DFT results

As measured, ScBO3 (R-3c) has a thermal conductivity of 23 W/(m K) (along c, 300 K, absolute steady-state longitudinal heat flow). According to Boltzmann equation in PET-MAD, on a structure that the potential relaxed and DFT didn't, calcite-type ScBO3 (R-3c) (temperature: 300) has an orientationally averaged κph at T = 300 K from the BTE with MLIP force constants of 16.36 W/m-K, a maximum directional lattice thermal conductivity κ_lat at T = 300 K (BTE with MLIP force constants) of 16.98 W/m-K, a lattice thermal conductivity along the least conductive direction at 300 K (BTE, machine-learned potential) of 16.05 W/m-K, a ratio of largest to smallest principal lattice thermal conductivity at 300 K from the phonon Boltzmann equation with a machine-learnt potential of 1.06, a direction-averaged LTC in the isotopically pure limit at 300 K (MLP-based phonon BTE) of 16.51 W/m-K and a mean relative phonon linewidth at 300 K (BTE, machine-learning potential) of 1.2 %.